When In2GaAlN4 (I-4) (-1.5% biaxial strain in the (001) plane) is calculated with PBEsol (remark: doubtful), the static dielectric constant is 11.5.
We ran r2SCAN on Cr6MoO12 (R-3) and found that its max. atomic spin moment m_s is 2.920 μB.
We ran SevenNet-0 (machine-learned potential) on Ba3ZrSn2O9 (Cmmm) and found that its heat of formation is -2.59 eV/atom.
We ran PBEsol on Ta2S5 (Cmmm) and found that its mean atomic volume is 23.8 Å³ per atom.
We ran rVV10 on GeWS2Se2 (Cm) and found that its heat of formation is -0.36 eV/atom.
When SnH (P42/mmc) is calculated with PBE, the mean density of states in a window of roughly ±0.2 eV centred on E_F is 0.315 states/eV per atom and the Fermi-surface average of v_F is 10.38 10⁵ m/s.
We ran PBE+SOC on a sheet of indium(II) sulfide (InS) (+1.5% uniaxial strain in its plane, at right angles to a shortest lattice vector, other dimensions held) and found that its m_e* is 0.24 m0.
When Mn2PdZn (P4/mmm) is calculated with PBEsol, the a-axis length is 3.085 angstrom, the length of lattice vector c is 5.757 angstrom, the ρ_calc is 8.538 g/cm³ and the average distance from each atom to its closest neighbor is 2.602 angstrom.
We ran PBE on Fe2Co3Ag3 (P4mm) (+0.75% uniaxial strain along [001]) (remark: doubtful) and found that its spin polarization near E_F is -51.33 %.
When RhIr3O8 (Cmmm) (+2% biaxial strain in the (001) plane) is calculated with LDA, the mean atomic volume is 10.6 Å³ per atom.
We ran r2SCAN on ordered Ga0.25Al0.75N (P-43m) and found that its mean atomic volume is 10.7 Å³ per atom.
We ran PBE on TiO2 (Fd-3m) (+0.75% biaxial strain in the (001) plane) and found that its mean atomic volume is 24.9 Å³ per atom. Experiment gives unstrained TiO2 (P42/mnm) a volume of 10.39 Å³/atom (diffraction).
We ran LDA on Mn2PtNi5 (P4/mmm) and found that its net magnetic moment μ is 1.14 μB/atom.
We ran PBE+D3(BJ) on HfVS4 (P-3m1) (+2% biaxial strain in the (0001) plane) and found that its ε_⊥ (normal to the (0001) plane) is -1.061 %.
We ran SevenNet-l3i5 (machine-learned potential) on alpha-sodium aluminum dioxide and found that its stiffness matrix element C44 is 62.89 GPa, its VRH Poisson's ratio is 0.244, its polycrystalline P-wave velocity is 8.594 km/s, its transverse acoustic velocity v_T in polycrystalline form is 5.002 km/s and its Debye temperature from elastic constants is 772.9 K.
We ran PBE on ordered GeS0.25Se1.75 (C2) (+0.5% biaxial strain in the (010) plane) and found that its energy relative to the unstrained structure is 0.188 meV/atom and its ⟨σ_∥⟩ (tension positive) is 0.206 GPa.
We ran vdW-DF on manganese thiophosphate (MnPS3) (C2/m) (+0.5% biaxial strain in the (001) plane) and found that its net magnetic moment μ is 0.00 μB/atom.
We ran LAK on MoVS4 (P-6m2) and found that its net magnetic moment μ is 0.16 μB/atom.
We ran WC on TiTaSi4 (C2/m) (+1% biaxial strain in the (001) plane) and found that its mean density of states in a window of roughly ±0.4 eV centred on E_F is 0.415 states/eV per atom.
We ran r2SCAN+rVV10 on plumbous sulfate (PbSO4) (Pmn21) (remark: without LO-TO splitting) and found that its maximum zone-center phonon frequency (no LO-TO splitting) is 1126 cm⁻¹. Experiment gives PbSO4 (Pnma) a highest zone-centre phonon of 1157 cm⁻¹ (Raman).
When TiSiC2 (P3m1) (-1.5% biaxial strain in the (0001) plane) is calculated with PBEsol, the hole conductivity effective mass (directional harmonic mean) is 0.704 m0, the energy relative to the unstrained structure is 6.665 meV/atom and the ⟨σ_∥⟩ (tension positive) is -6.233 GPa.
We ran HSE06 on a sheet of MoSeTe and found that its calculated band gap E_g is 1.76 eV.
We ran PBE+D3(BJ) on ZrReS4 (P-6m2) (+0.5% biaxial strain in the (0001) plane) and found that its a-axis length is 3.396 angstrom, its length of lattice vector c is 11.75 angstrom, its ρ_calc is 5.742 g/cm³, its average distance from each atom to its closest neighbor is 2.480 angstrom, its minimum first-shell coordination distance d_min of Zr is 2.539 angstrom and its distance from zirconium to the furthest atom in its first coordination sphere is 2.539 angstrom.
When WMoSe3Te (P3m1) (+2% biaxial strain in the (0001) plane, other dimensions held) is calculated with PBE+D3(BJ), the energy relative to the unstrained structure is 10.14 meV/atom and the ⟨σ_∥⟩ (tension positive) is 3.944 GPa.